Calculated properties

Formula & Symmetry & Case & Functional & Remark & Calculated bandgap energy [eV] & lab value \\
\hline
rhombohedral In$_{3}$Ga$_{3}$PAs$_{5}$ & #146 & +1% uniaxial strain along [0001] & r2SCAN0 & - & 1.36 & - \\
tetragonal TlCuSe & #129 & - & DFT-LDA & - & 0.00 & TlCuSe (P4/nmm): band gap = 0.56 eV (polycrystal, doped, Arrhenius fit of Hall carrier density) \\
Ir2RhSe8 & P-1 & - & r²SCAN & - & 0.00 & - \\
tetragonal Nb$_{5}$WCo$_{4}$ & #123 & +1.5% uniaxial strain along [001], other dimensions held & r²SCAN & - & 0.00 & - \\
tetragonal Co$_{3}$PtN & #115 & - & HSE12 & not the ground state & 0.00 & - \\
tetragonal ZrInAl$_{2}$ & #123 & - & HSEsol+SOC & - & 0.00 & - \\
trigonal Zr$_{2}$Ni$_{12}$Si$_{7}$ & #147 & -3.6% biaxial strain in the (11-20) plane & r²SCAN & - & 0.00 & - \\
wurtzite LiBr & - & at 1.5 GPa & WC & - & 4.97 & LiBr (Fm-3m) at ambient pressure: band gap = 7.9 eV \\
orthorhombic AgMnTiSe$_{4}$ & #74 & - & HISS & - & 0.00 & - \\
CaSn2Te3 & Immm & - & DD-RSH-CAM & - & 0.81 & - \\
orthorhombic SrMgLa$_{2}$O$_{5}$ & #71 & - & DD-r2SCANH & - & 5.03 & - \\
tetragonal LuScNb$_{2}$Si$_{2}$ & #99 & - & HSE03 & - & 0.00 & - \\
La3LuSc2O9 & P3m1 & -3% biaxial strain in the (0001) plane, other dimensions held & GGA-PBEsol & - & 2.66 & - \\
orthorhombic Cd$_{3}$ZnTe$_{2}$Se$_{2}$ & #42 & P1 order with 67% unlike pairs & HSE & - & 1.49 & - \\
tetragonal NbVRu$_{4}$Zn$_{2}$ & #123 & +1% uniaxial strain along [110] & r²SCAN & - & 0.00 & - \\
tetragonal SrMg$_{2}$PbGe & #107 & - & vdW-DF2 & - & 0.00 & - \\
hexagonal CoPtCu$_{6}$ & #187 & - & HISS & - & 0.00 & - \\
rhombohedral In$_{4}$AlP$_{4}$Sb & #160 & -1% uniaxial strain along [0001] & vdW-DF2 & - & 0.00 & - \\
Y2Sc2InN5 & C2/m & - & SCAN+rVV10 & - & 1.34 & - \\
triclinic Ag$_{4}$In$_{4}$Se$_{5}$S$_{3}$ & #1 & -2% biaxial strain in the (001) plane & HSE & - & 1.36 & - \\
PbCd2HgSe4 & C2 & - & GW (G0W0@PBEsol) & - & 1.46 & - \\
rhombohedral Y$_{6}$MoO$_{12}$ & #148 & - & B1WC & - & 3.80 & - \\
hexagonal Zr$_{3}$Ir$_{2}$PdAl$_{3}$ & #189 & on the lattice of Zr3Co2PdAl3 & GGA-PBEsol & - & 0.00 & - \\
monoclinic BaNa$_{2}$GeSSe$_{3}$ & #8 & - & HSE & - & 2.80 & - \\